Computed values

Calculations on V₂Co₃Pt intermetallic (C2) with PET-OMat-S (machine-learned potential) yield a formation enthalpy of -0.19 eV per atom. With PBEsol, we obtain for Hg₃BeS₄ (mercury beryllium sulfide) (R3m) a formation enthalpy of -0.29 eV per atom. With PET-OMAD-S (machine-learned potential), we obtain for WTi₂Si₂C₅ (R3m) a formation enthalpy of 0.05 eV per atom. With optB86b-vdW, we obtain for Ag₅Sn intermetallic (Amm2) (remark: doubtful: it includes the strain energy of another functional's geometry) a formation enthalpy of 0.01 eV per atom. Calculations on SrCaPb₄O₁₀ (strontium calcium lead oxide) (P1) with HSE06 yield a formation enthalpy of -1.37 eV per atom. Calculations on Ti2W2C3 (R-3m) with r2SCAN yield a formation enthalpy of -0.36 eV per atom. Calculations on anti-rutile dititanium nitride with AM05 yield a formation enthalpy of -1.42 eV per atom. Measurements on it find a formation enthalpy of -397.4 kJ/mol (handbook value quoted as experimental). Calculations on WGaF₆ (tungsten gallium fluoride) (F4̄3m) with PET-MAD-S 1.6 (machine-learned potential) yield a formation enthalpy of -2.40 eV per atom. Calculations on MnAl₂GeO₆ (R3) with HSE06 yield a formation enthalpy of -2.44 eV per atom. With SevenNet-0 (machine-learned potential), we obtain for Ni₁₂AlP₃ (nickel aluminum phosphide) (P4/mmm) a formation enthalpy of -0.36 eV per atom. Calculations on copper cadmium tin selenide (Ama2) with PBEsol yield a formation enthalpy of -0.28 eV per atom. With SevenNet-l3i5 (machine-learned potential), we obtain for KScBi₂O₆ (potassium scandium bismuth oxide) (R3) (R3 atomic arrangement with 38% mixed pairs) a formation enthalpy of -1.73 eV per atom. With PBEsol, we obtain for Sn3Zn4SeTe6 (C2/m) a formation enthalpy of -0.22 eV per atom. With PBEsol, we obtain for PtCu₅Al intermetallic (R3m) a formation enthalpy of -0.06 eV per atom. With rev-vdW-DF2, we obtain for C₁₆H₂₂Br₆F₂N₂Sn (P1̄) a formation enthalpy of -0.32 eV per atom. With HSE06, we obtain for Au₄B (gold boride) (R3̄m) (remark: doubtful: it includes the strain energy of another functional's geometry) a formation enthalpy of 0.33 eV per atom. Calculations on Ga₇AlTeSe₇ (P3m1) with rev-vdW-DF2 yield a formation enthalpy of -0.54 eV per atom. Calculations on Zr₂WC₂ (zirconium tungsten carbide) (P4/mbm) with r2SCAN yield a formation enthalpy of -0.38 eV per atom. With PBEsol, we obtain for Rb₂KAg₃Bi₂ intermetallic (R3̄m) a formation enthalpy of -0.21 eV per atom. Calculations on KUO3 (Pm-3m) with r2SCAN yield a formation enthalpy of -3.28 eV per atom. As measured, it has a formation enthalpy of -1522.9 kJ/mol, or -3.1568 eV/atom (powder, 298.15 K, solution calorimetry). Calculations on PbSO3 (P21/m) with SevenNet-0 (machine-learned potential) yield a formation enthalpy of -1.34 eV per atom. Experimentally, PbSO3 (phase not stated) has a formation enthalpy of -669.9 kJ/mol (298 K). Calculations on MgCo₄Ga₃ intermetallic (R3̄m) with RPA@r2SCAN yield a formation enthalpy of -0.18 eV per atom. With vdW-DF3-opt1, we obtain for PtPdSi (platinum palladium silicide) (P4/nmm) (remark: doubtful: it includes the strain energy of another functional's geometry) a formation enthalpy of -0.63 eV per atom. Calculations on Sr₂GeS₃ (C2/c) with PBEsol yield a formation enthalpy of -1.53 eV per atom. Calculations on Mn₅Co₆Ge (manganese cobalt germanide) (Immm) with PBEsol yield a formation enthalpy of -0.07 eV per atom. With r2SCAN+D4, we obtain for TeAs₂ (P3̄m1) a formation enthalpy of 0.05 eV per atom. Calculations on HfFePb₂O₆ (hafnium iron lead oxide) (Fm3̄m) with LAK (remark: doubtful: it includes the strain energy of another functional's geometry) yield a formation enthalpy of -2.16 eV per atom. With MACE-MPA-0+D3(BJ) (machine-learned potential), we obtain for Cs₂Cu₂HfSe₄ (cesium copper hafnium selenide) (C2) a formation enthalpy of -0.88 eV per atom. With PBEsol, we obtain for Ga₃PBiSb (P3m1) a formation enthalpy of -0.07 eV per atom. Calculations on NiPd₄Se (nickel palladium selenide) (C2/m) with PBEsol yield a formation enthalpy of -0.04 eV per atom. With r2SCAN, we obtain for In₂GaP₂As (Cm) a formation enthalpy of -0.40 eV per atom. With HSE06, we obtain for Na2ZnGeTe4 (I-4) a formation enthalpy of -0.59 eV per atom.